Simulation summary

Compound, Space group, System, observed, Method, Remark, Result
tetragonal PdGa5, No. 140, -, "a = 6.448, c = 10.003 Å (Ga5Pd type)", DFT (r2SCAN), -, lattice constant a 6.428 Å; lattice constant c 9.927 Å; density 7.368 g/cm³; mean distance to the nearest neighbour 2.583 Å; shortest distance from Pd to its first shell of neighbours 2.482 Å; longest distance from Pd to its first shell of neighbours 2.698 Å
orthorhombic Rb2CuAgHfTe4, No. 21, -, -, hybrid DFT (HSE06), -, lattice constant a 6.535 Å; lattice constant b 14.99 Å; lattice constant c 6.302 Å; density 5.548 g/cm³; mean distance to the nearest neighbour 2.950 Å; shortest distance from Te to its first shell of neighbours 2.670 Å
monoclinic Mg2ZrSnN4, No. 10, -, -, DFT (r2SCAN), -, lattice constant a 5.499 Å; lattice constant b 3.191 Å; lattice constant c 5.502 Å; density 5.756 g/cm³; mean distance to the nearest neighbour 2.223 Å; β of the conventional cell 109.9 °
rhombohedral Pb3MgSnSe5, No. 160, -, -, DFT (r2SCAN), -, lattice constant a 4.242 Å; lattice constant c 52.52 Å; density 7.056 g/cm³; mean distance to the nearest neighbour 2.978 Å
orthorhombic Ni3Cu2Zn3, No. 71, "biaxial ε_∥ = -1.5%, (001) plane", -, DFT (r2SCAN), -, lattice constant a 2.731 Å; lattice constant b 4.018 Å; lattice constant c 16.59 Å; density 9.109 g/cm³; mean distance to the nearest neighbour 2.430 Å; shortest distance from Ni to its first shell of neighbours 2.429 Å
rhombohedral TaV2MoO6, No. 146, "biaxial ε_∥ = -1.6%, (0001) plane", -, DFT (r2SCAN), doubtful, lattice constant a 4.901 Å; lattice constant c 15.23 Å; density 7.463 g/cm³; mean distance to the nearest neighbour 2.009 Å; shortest distance from Ta to its first shell of neighbours 2.040 Å; longest distance from Ta to its first shell of neighbours 2.114 Å
tetragonal Ag2CoSiTe4, No. 121, "biaxial ε_∥ = +1.6%, (001) plane", -, DFT (r2SCAN), -, lattice constant a 6.131 Å; lattice constant c 12.59 Å; density 5.705 g/cm³; mean distance to the nearest neighbour 2.624 Å; shortest distance from Si to its first shell of neighbours 2.566 Å; longest distance from Si to its first shell of neighbours 2.566 Å
cubic RhBiSe, No. 198, at 3 gigapascals, "RhBiSe (P213) at ambient pressure: a = 6.283 Å; RhBiSe (pyrite type, P213) at ambient pressure: density = 10.47 g/cm³ (298 K, ordered, X-ray density)", hybrid DFT (HSE06), -, lattice constant a 6.242 Å; density 10.67 g/cm³; mean distance to the nearest neighbour 2.566 Å; shortest distance from Se to its first shell of neighbours 2.517 Å; longest distance from Se to its first shell of neighbours 2.713 Å; change in volume -2.373 %
monoclinic Sn2PtS6, No. 12, -, -, HSE06+D3, -, lattice constant a 13.36 Å; lattice constant b 3.608 Å; lattice constant c 8.492 Å; density 5.253 g/cm³; mean distance to the nearest neighbour 2.449 Å; β of the conventional cell 105.2 °
cubic Pd2MnGa, No. 225, -, "a = 6.164 Å (130 K, powder X-ray diffraction)", DFT (PBEsol), -, lattice constant a 6.097 Å; density 9.889 g/cm³; mean distance to the nearest neighbour 2.640 Å; shortest distance from Mn to its first shell of neighbours 2.640 Å; longest distance from Mn to its first shell of neighbours 2.640 Å
wolframite-type NiMoO4, P2/c, +0.8% uniaxial strain along [010], -, hybrid DFT (HSE06), -, lattice constant a 4.592 Å; lattice constant b 5.731 Å; lattice constant c 4.848 Å; density 5.692 g/cm³; mean distance to the nearest neighbour 1.850 Å; shortest distance from Ni to its first shell of neighbours 2.043 Å
tetragonal MnPd, No. 123, +1.5% [001] uniaxial strain, "unstrained MnPd (P4/mmm): a = 2.877, c = 3.585 Å (diffraction)", DFT (PBEsol), -, lattice constant a 2.765 Å; lattice constant c 3.675 Å; density 9.535 g/cm³; mean distance to the nearest neighbour 2.683 Å; shortest distance from Mn to its first shell of neighbours 2.683 Å; longest distance from Mn to its first shell of neighbours 2.765 Å
tetragonal BaV2SnO6, No. 123, -, -, DFT (r2SCAN), -, lattice constant a 3.898 Å; lattice constant c 7.790 Å; density 6.369 g/cm³; mean distance to the nearest neighbour 2.097 Å
orthorhombic Ca2Ni2Cu, No. 71, -, -, DFT (PBEsol), -, lattice constant a 4.157 Å; lattice constant b 4.991 Å; lattice constant c 8.563 Å; density 4.881 g/cm³; mean distance to the nearest neighbour 2.618 Å
Pt5PdS12, C2/m, -, -, r2SCAN+D3(BJ), -, lattice constant a 6.120 Å; lattice constant b 10.60 Å; lattice constant c 10.79 Å; density 7.087 g/cm³; mean distance to the nearest neighbour 2.384 Å; β of the conventional cell 100.9 °
cubic TiIrCo4, No. 216, -, -, DFT (PBEsol), -, lattice constant a 6.552 Å; density 11.24 g/cm³; mean distance to the nearest neighbour 2.447 Å; shortest distance from Ti to its first shell of neighbours 2.717 Å; longest distance from Ti to its first shell of neighbours 2.837 Å
monoclinic La4As2SSe2, No. 12, -2% [010] uniaxial strain, -, DFT (r2SCAN), -, lattice constant a 16.38 Å; lattice constant b 4.310 Å; lattice constant c 7.457 Å; density 5.764 g/cm³; mean distance to the nearest neighbour 2.942 Å; shortest distance from S to its first shell of neighbours 2.819 Å
B11 TiAu, P4/nmm, +2% biaxial strain in the (001) plane, "unstrained TiAu (TiCu type (B11), P4/nmm): a = 3.33 Å (room-temperature phase)", DFT (r2SCAN), -, lattice constant a 3.394 Å; lattice constant c 5.957 Å; density 11.85 g/cm³; mean distance to the nearest neighbour 2.743 Å; shortest distance from Ti to its first shell of neighbours 2.743 Å; longest distance from Ti to its first shell of neighbours 3.394 Å
rhombohedral Nb3W2Mo2, No. 166, -, -, DFT (r2SCAN), -, lattice constant a 4.539 Å; lattice constant c 19.47 Å; density 12.02 g/cm³; mean distance to the nearest neighbour 2.756 Å
monoclinic GaAlBSb3, No. 8, -, -, hybrid DFT (HSE06), -, lattice constant a 4.091 Å; lattice constant b 5.912 Å; lattice constant c 7.159 Å; density 5.240 g/cm³; mean distance to the nearest neighbour 2.413 Å
orthorhombic Ca2Pt2Al, No. 71, -0.75% [001] uniaxial strain, -, DFT (r2SCAN), -, lattice constant a 4.138 Å; lattice constant b 5.710 Å; lattice constant c 8.969 Å; density 7.794 g/cm³; mean distance to the nearest neighbour 2.737 Å; shortest distance from Al to its first shell of neighbours 2.522 Å
orthorhombic ZnSnSCl2, No. 63, -0.8% [001] uniaxial strain, -, r2SCAN+rVV10, -, lattice constant a 3.819 Å; lattice constant b 12.90 Å; lattice constant c 9.045 Å; density 4.277 g/cm³; mean distance to the nearest neighbour 2.512 Å; shortest distance from Sn to its first shell of neighbours 2.634 Å
nine-layer rhombohedral BaRuO3, -, "biaxial ε_∥ = +2%, (0001) plane", "unstrained BaRuO3 (9-layer polytype, R-3m): a = 5.737, c = 21.593 Å (single crystal, 90 K, single-crystal X-ray diffraction)", DFT (r2SCAN), -, lattice constant a 5.869 Å; lattice constant c 21.33 Å; density 6.726 g/cm³; mean distance to the nearest neighbour 2.187 Å; shortest distance from Ru to its first shell of neighbours 1.988 Å; longest distance from Ru to its first shell of neighbours 2.008 Å
monoclinic La2Co2SiGeP2, No. 11, spin-restricted, -, DFT (PBEsol), -, lattice constant a 8.078 Å; lattice constant b 4.037 Å; lattice constant c 9.105 Å; density 6.244 g/cm³; mean distance to the nearest neighbour 2.441 Å
monoclinic C6H4N2O, No. 14, at 0.5 gigapascals, "C6H4N2O (P21/c): a = 7.874, b = 6.058, c = 11.628 Å (single crystal, 295 K, single-crystal X-ray diffraction, on the paper's own axes)", HSE06+D3, -, lattice constant a 7.784 Å; lattice constant b 5.903 Å; lattice constant c 11.39 Å; density 1.525 g/cm³; mean distance to the nearest neighbour 1.147 Å; shortest distance from O to its first shell of neighbours 1.284 Å
rhombohedral Mg3Hg2STe4, No. 160, +1% [1-100] uniaxial strain, -, hybrid DFT (HSE06), -, lattice constant a 4.525 Å; lattice constant c 54.95 Å; density 5.235 g/cm³; mean distance to the nearest neighbour 2.727 Å; shortest distance from Te to its first shell of neighbours 2.766 Å; longest distance from Te to its first shell of neighbours 2.832 Å
tetragonal Fe7Pt, No. 123, -, -, DFT (PBEsol), -, lattice constant a 4.048 Å; lattice constant c 5.760 Å; density 10.31 g/cm³; mean distance to the nearest neighbour 2.464 Å
InAlB2P4, P3m1, -4.5% biaxial strain in the (0001) plane, -, DFT (r2SCAN), -, lattice constant a 3.417 Å; lattice constant c 12.48 Å; density 3.780 g/cm³; mean distance to the nearest neighbour 2.106 Å; shortest distance from B to its first shell of neighbours 1.956 Å; longest distance from B to its first shell of neighbours 2.071 Å
hexagonal Mg2LaSmCu4, No. 187, +0.5% [0001] uniaxial strain, -, DFT (PBEsol), -, lattice constant a 4.561 Å; lattice constant c 8.682 Å; density 6.286 g/cm³; mean distance to the nearest neighbour 2.759 Å; shortest distance from Sm to its first shell of neighbours 2.836 Å; longest distance from Sm to its first shell of neighbours 3.365 Å
orthorhombic BaSr3O3, No. 44, -, -, hybrid DFT (HSE06), -, lattice constant a 8.148 Å; lattice constant b 8.229 Å; lattice constant c 11.56 Å; density 3.841 g/cm³; mean distance to the nearest neighbour 2.440 Å; shortest distance from Sr to its first shell of neighbours 2.399 Å
trigonal Ag2TcF6, No. 164, -, -, DFT (r2SCAN), -, lattice constant a 5.617 Å; lattice constant c 4.211 Å; density 6.173 g/cm³; mean distance to the nearest neighbour 2.078 Å
triclinic ZnSnGePAs, No. 1, "biaxial ε_∥ = -1%, (001) plane", -, DFT (r2SCAN), -, lattice constant a 3.911 Å; lattice constant b 4.762 Å; lattice constant c 6.273 Å; density 5.567 g/cm³; mean distance to the nearest neighbour 2.447 Å; shortest distance from Sn to its first shell of neighbours 2.578 Å